crystal  symmetry  case  measured  theory  remark  highest-frequency Γ mode without LO–TO splitting [cm-1]
AuNO2F6  P2/m  -  -  r²SCAN+D3(BJ)  without LO-TO splitting  2444
K2NiF2Br2  C2/m  -  -  PBEsol  without LO-TO splitting  443
SrCaMgAsSb  Cmc2_1  -  -  PBEsol  without LO-TO splitting  271
MgBeHg2S4  I-42m  -  -  PET-OMAD-S (machine-learned potential)  without LO-TO splitting  498
Cu7Si  Fm-3m  uniaxially strained by +1% along [110]  -  GFN1-xTB (tight binding)  without LO-TO splitting  166
ZrPd2Au  I4/mmm  pressure: 10 GPa  -  PET-OMat-S (machine-learned potential)  without LO-TO splitting  195
r-BN  R3m  -  highest zone-centre phonon = 1366 cm⁻¹ (rhombohedral, ABC stacking, powder, Raman spectroscopy)  r²SCAN+rVV10  without LO-TO splitting  1364
ZrRuFeSn  F-43m  -  -  r²SCAN  without LO-TO splitting  230